Computed values

Within DFT (PBEsol), IrNi5 (Cmmm) is found to have a mean atomic volume of 11 A^3/atom.
Within HISS, Sr3NbSn2O9 (P-3m1) is found to have a mean atomic volume of 13 A^3/atom.
NbSi3CGe3 (Amm2) was studied in mBEEF, where its mean atomic volume equals 15 A^3/atom.
Within r²SCAN+SOC, Sn2PbSi (P-6m2) is found to have a mean atomic volume of 32 A^3/atom.
Within r2SCAN meta-GGA, Li4ZnN2 (R-3m) is found to have a mean atomic volume of 10 A^3/atom.
Within PET-MAD-S 1.6 (machine-learned potential), GeC (germanium carbide) (R3m) is found to have a mean atomic volume of 12 A^3/atom.
Within BEEF-vdW, SrCaLi2Sn2 (P-3m1) is found to have a mean atomic volume of 28 A^3/atom.
B5N2As2Sb (R3m) was studied in GFN1-xTB (tight binding), where its mean atomic volume equals 11 A^3/atom.
Within PBE0+SOC, Cd3Zn2S4Se (R3m) is found to have a mean atomic volume of 24 A^3/atom.
Within DFT (PBEsol), MnSiO3 (manganese metasilicate) (R-3) is found to have a mean atomic volume of 9 A^3/atom. In experiments on MnSiO3 (P-1), the volume is 11.50 Å³/atom (diffraction).
Ta2Nb7 (C2/m) was studied in DFT (PBEsol), where its mean atomic volume equals 18 A^3/atom.
Within PET-OMAD-S (machine-learned potential), Sr2CdO3 (P-3m1) is found to have a mean atomic volume of 15 A^3/atom.
Within DFT (PBEsol), Ti2Pb (P63/mmc) is found to have a mean atomic volume of 19 A^3/atom.
Within SevenNet-0 (machine-learned potential), VFeSb (P63/mmc) (+1.5% uniaxial deformation along [1-100]) (remark: doubtful: the cells may differ in a second way, such as a distortion that only some of them made, so their differences needn't come from the stated change) is found to have a mean atomic volume of 15 A^3/atom.
Within MACE-MPA-0 (machine-learned potential), zinc-blende ZnTe is found to have a mean atomic volume of 30 A^3/atom. When ZnTe (F-43m) is measured, the volume is 28.08 Å³/atom (diffraction).
ordered Hg0.5Zn0.5Se (Pna21) was studied in DFT (PBEsol), where its mean atomic volume equals 25 A^3/atom.
Zn2MgO3 (P-3m1) was studied in rigid-ion Morse (force field), where its mean atomic volume equals 9 A^3/atom.
alpha-TiPt was studied in r²SCAN+D3(BJ)-ATM+SOC, where its mean atomic volume equals 15 A^3/atom. Experimentally, TiPt (Pm-3m) has a volume of 16.26 Å³/atom (diffraction).
Within PET-OMAD-S (machine-learned potential), PbZn3Se3Te (R3m) is found to have a mean atomic volume of 27 A^3/atom.
Within r²SCAN+rVV10, Mg3Co2Cu (Cmmm) is found to have a mean atomic volume of 14 A^3/atom.
CuGaSe2 (copper gallium diselenide) (P3m1) was studied in r2SCAN meta-GGA, where its mean atomic volume equals 22 A^3/atom. When CuGaSe2 (I-42d) is measured, the volume is 21.76 Å³/atom (293 K, diffraction).
Au3Co2NiO6 (C2/m) was studied in r2SCAN meta-GGA (remark: not the ground state), where its mean atomic volume equals 11 A^3/atom.
Within r2SCAN meta-GGA, SrMgNiGa (R3m) is found to have a mean atomic volume of 23 A^3/atom.
VInO2 (R-3m) was studied in HSE06 hybrid DFT, where its mean atomic volume equals 13 A^3/atom.
Within DFT (PBEsol), Ba2Au2Sn (C2/m) is found to have a mean atomic volume of 29 A^3/atom.
Within HSE06 hybrid DFT, ZrTiGe2O8 (Immm) (at 5 GPa) is found to have a mean atomic volume of 10 A^3/atom.
Within HSE06 hybrid DFT, Ta5V2 (R-3m) is found to have a mean atomic volume of 17 A^3/atom.
Cd2Si2AsN3 (C2) was studied in PET-OMat-S (machine-learned potential) (remark: doubtful: it relaxed to a cell whose proportions differ from the given one's by over 8%), where its mean atomic volume equals 16 A^3/atom.
Within DFT (PBEsol), Na2AuBi (Cmcm) is found to have a mean atomic volume of 26 A^3/atom.
Within r²SCAN+D3(BJ), 3R-MoS2 (R3m) (-1.6% biaxial strain in the (0001) plane) is found to have a mean atomic volume of 17 A^3/atom. In the lab, unstrained MoS2 (R3m) shows a volume of 17.73 Å³/atom (diffraction).
Within r²SCAN+rVV10, LaRhP (I41md) is found to have a mean atomic volume of 20 A^3/atom.
Within PET-OMat-S+D3(BJ) (machine-learned potential), SbNTe (P21/c) (+2% (001) biaxial strain) (remark: doubtful: it relaxed to a cell whose proportions differ from the given one's by over 8%) is found to have a mean atomic volume of 35 A^3/atom.